| Crystal | Symmetry | Case | Theory | Calculated electronic band gap [eV] | lab value |
|---|---|---|---|---|---|
| AlSb | P42/mnm | -1.5% strain along the [110] axis, no transverse cell relaxation | LC-ωPBE | 5.3 | unstrained AlSb (zincblende, F-43m): band gap = 1.6 eV (0 K) |
| ordered Hf0.5Zr0.5S2 | P2/m | -2% [010] uniaxial strain | r2SCAN+D3(BJ) | 1.1 | - |
| kesterite ZnCu2GeS4 | I-4 | +3% isotropic strain within the (110) plane | PBE0-1/3 | 3.2 | unstrained ZnCu2GeS4 (I-4): band gap = 2.07 eV (300 K, optical transmission) |
| ordered In0.5Al0.5BN2 | Pm | lattice parameters set to GaAlB2N4 values | GW (G0W0 from r2SCAN) | 4.2 | - |
| Zn4YMg | Immm | - | rev-vdW-DF2 | 0.0 | - |
| NaCs3S | Pm-3m | lattice parameters set to Cs3NaSe values | GGA-PBEsol | 0.3 | - |
| Au2Ti | I4/mmm | +0.8% [100] uniaxial strain | r²SCAN | 0.0 | - |
| Mg2AsN3 | Cmc21 | - | evGW@r2SCAN | 5.0 | - |
| YH2S2Cl | P21/m | - | GGA-PBEsol | 2.0 | - |
| Ag5Ba | P6/mmm | - | LDA | 0.0 | - |
| V2Ca2O7 | C2/m | - | GW (G0W0 from PBEsol) | 5.6 | V2Ca2O7 (P-1): band gap = 2.67 eV (powder, UV-visible absorption edge) |
| MgCd2HgSSe3 | Pm | - | SG4 | 0.5 | - |
| ordered Zn0.5Cd0.5S0.25Se0.5Te0.25 | Cm | - | r²SCAN | 1.0 | - |
| Ag2ZnSnS4 | Pc | +1.5% biaxial strain in the (001) plane | HSE06 | 1.8 | - |
| TiBa2OS3 | Immm | - | HSE06 | 1.8 | - |
| Bi2O2Se | I4/mmm | +3.6% shear strain between [100] and [001] | optB88-vdW | 0.4 | - |
| chalcostibite CuSbS2 | Pnma | - | GGA-PBEsol | 0.6 | optical gap = 1.5 eV (surface oxidised to antimony oxide, optical measurements) |
| AlGa2N3 | I-4m2 | - | GW (G0W0 from r2SCAN) | 4.0 | AlGa2N3 (alloy, P63mc): band gap = 4.09 eV (film, photoluminescence peak) |
| K3F2Br | Immm | - | HSE06 | 6.0 | - |
| TaTi2Si6 | C222 | - | N12-SX | 0.0 | - |
| rhombohedral graphite (C) | R-3m | -1.6% biaxial strain in the (0001) plane | SCAN+rVV10 | 0.0 | unstrained C (diamond, Fd-3m): band gap = 5.45 eV (298 K) |
| Cs3PS3 | R3m | - | DD-RSH-CAM | 4.3 | - |
| TaTiN2 | Pmmn | lattice parameters set to TiMoN2 values | HSE06 | 0.0 | - |
| Ga3P2As | Pmm2 | - | HSE06 | 2.0 | - |
| LaYO3 | P3m1 | -0.75% biaxial strain in the (0001) plane | HSE06 | 5.5 | - |
| Al5CuZr | P4/mmm | - | HSE06 | 0.0 | - |
| Ag2TlBiCl6 | R3 | +2% biaxial strain in the (0001) plane | vdW-DF3-opt1 | 2.4 | - |
| Bi2Te2Se | P21/m | - | r2SCAN0 | 1.5 | Bi2Te2Se (R-3m): band gap = 0.3 eV |
| Rb4HCl2Br | P2/m | +1% [100] uniaxial strain | HSE06 | 4.4 | - |
| Zn2SrO3 | Immm | - | HSE06 | 3.0 | - |
| Al3CuRu2 | Cmmm | lattice parameters set to Ru2AuAl3 values | vdW-DF-C09 | 0.0 | - |
| CaSn2Sb | P4/mmm | -1.5% biaxial strain in the (001) plane | r²SCAN | 0.0 | - |